DFT results

formula  symmetry  method  average volume per atom [A^3/atom]  experiment
orthorhombic Y3AlO6  Cmc21, No. 36  DFT-r2SCAN  13.0  -
triclinic Lu4Zr3O12  P-1, No. 2  DFT-r2SCAN  12.8  -
cubic V13Rh3  Pm-3m, No. 221  DFT-r2SCAN  13.2  -
orthorhombic Ti3Mo3B4  Amm2, No. 38  DFT-r2SCAN  11.3  -
orthorhombic LiCaBi  Pnma, No. 62  DFT-HSE06  26.0  -
Ta4NbRe3  Pmmm  DFT-r2SCAN  16.6  -
cubic NaPF6  Fm-3m, No. 225  DFT-r2SCAN  14.6  volume 13.79 Å³/atom (diffraction)
L12 LuPt3  -  DFT-r2SCAN  16.6  volume 16.33 Å³/atom (diffraction)